How well do first-principles methods describe Cs2O (R-3m)?

Band gap: calculated: PBE+D3(BJ) 0.54 eV; LDA 0.42 eV; GW (G0W0 from PBE) 1.02 eV; PBEsol 0.54 eV; HSE06@PBE 1.81 eV; revPBE 0.70 eV; AM05 0.77 eV; PBEsol+D3(BJ) 0.54 eV; r²SCAN 0.78 eV; PBE0@PBE 2.50 eV; GLLB-SC 3.55 eV; PBE0 2.08 eV; HSE06 1.51 eV; PBE 0.54 eV | lab: 2.0 eV (n-type); 2.1 eV (n-type, approximate); 1.65 eV (optical gap, an indirect edge, at 4.2 K, by optical absorption)
Lattice constant a: calculated: PBE 4.264 Å | lab: 4.25 Å (anti-CdCl2 type); 4.256 Å (X-ray powder diffraction); 4.28 Å (C19 (CdCl2 type))
Lattice constant c: calculated: PBE 22.48 Å | lab: 18.99 Å (diffraction); 18.967 Å (anti-CdCl2 type); 18.819 Å (anti-CdCl2 type)
Density: calculated: HSE06 4.14 g/cm³; PBE 3.975 g/cm³ | lab: 4.65 g/cm³
Volume: calculated: PET-OMAD-S (machine-learned potential) 36.29 Å³/atom; AM05 36.83 Å³/atom; PET-OMat-S (machine-learned potential) 39.15 Å³/atom; HSE06 37.23 Å³/atom; PBE 39.23 Å³/atom; MACE-MPA-0 (machine-learned potential) 40.7 Å³/atom; SevenNet-l3i5 (machine-learned potential) 39.22 Å³/atom | lab: 33.10 Å³/atom (diffraction)